DFT results

When Co5Ni3Pt2 in Amm2 is calculated with PET-OMat-S (machine-learned potential), the V/N is 12.0 Å^3/atom.
When Ag3AsS4 in Pmn21 (at 1.5 GPa) is calculated with HSE06, the V/N is 22.3 Å^3/atom. Measurements on Ag3AsS4 (Pmn21) at ambient pressure find a volume of 22.33 Å³/atom (diffraction).
We ran HSE06 on rhombohedral MgCdHg2S4 in R3m, No. 160 and found that its V/N is 25.1 Å^3/atom.
When trigonal Ti3ZrBi2P2 in P3m1, No. 156 is calculated with HSE06, the V/N is 19.2 Å^3/atom.
When triclinic Pd2Cu13 in P-1, No. 2 (+1.5% biaxial strain in the (001) plane) is calculated with PBEsol, the V/N is 11.9 Å^3/atom.
When monoclinic Au8Ag2InGa in C2/m, No. 12 (C2/m order) is calculated with PBEsol, the V/N is 17.1 Å^3/atom.
When zinc-blende beryllium sulfide (-2% biaxial strain in the (001) plane) is calculated with PBEsol+D3(BJ), the V/N is 13.6 Å^3/atom.
We ran HSE06 on hexagonal MgZrTe2 in P63/mmc, No. 194 and found that its V/N is 24.9 Å^3/atom.
We ran r2SCAN+SOC on orthorhombic ScPd2Sb in Immm, No. 71 and found that its V/N is 17.7 Å^3/atom.
When tetragonal Ag2PbSiO4 in I-4, No. 82 is calculated with MACE-MPA-0 (machine-learned potential), the V/N is 15.0 Å^3/atom.
When trigonal Ag7Ga2 in P-3m1, No. 164 (+2% uniaxial strain along [0001]) is calculated with r2SCAN, the V/N is 17.2 Å^3/atom.
When monoclinic Ta2NbW8 in C2/m, No. 12 (at 3 GPa) is calculated with r2SCAN, the V/N is 16.3 Å^3/atom.
We ran LDA on Na2LiMnH6 in P-3m1 and found that its V/N is 10.5 Å^3/atom.
We ran PET-OMat-S (machine-learned potential) on tetragonal Mn4Se2STe in I-42m, No. 121 (remark: not the ground state) and found that its V/N is 26.4 Å^3/atom.
We ran PBEsol on tetragonal Mg2AuInS4 in I-42m, No. 121 (+1% biaxial strain in the (001) plane) and found that its V/N is 23.1 Å^3/atom.
When Fe4Ni8In3Ga in Pm-3m is calculated with PBEsol, the V/N is 12.5 Å^3/atom.